Computed values

Within hybrid DFT (HSE06), Fe3Co3Mn2 (space group Fmmm) is found to have a calculated band gap of 0.00 eV.
Rb2Pt3S4 (space group Fmmm) (-2% equibiaxial strain in (001)) was studied in DFT-PBEsol, where its volume equals 24.2 Å³/atom. As measured, unstrained Rb2Pt3S4 (Fmmm) has a volume of 25.59 Å³/atom (diffraction).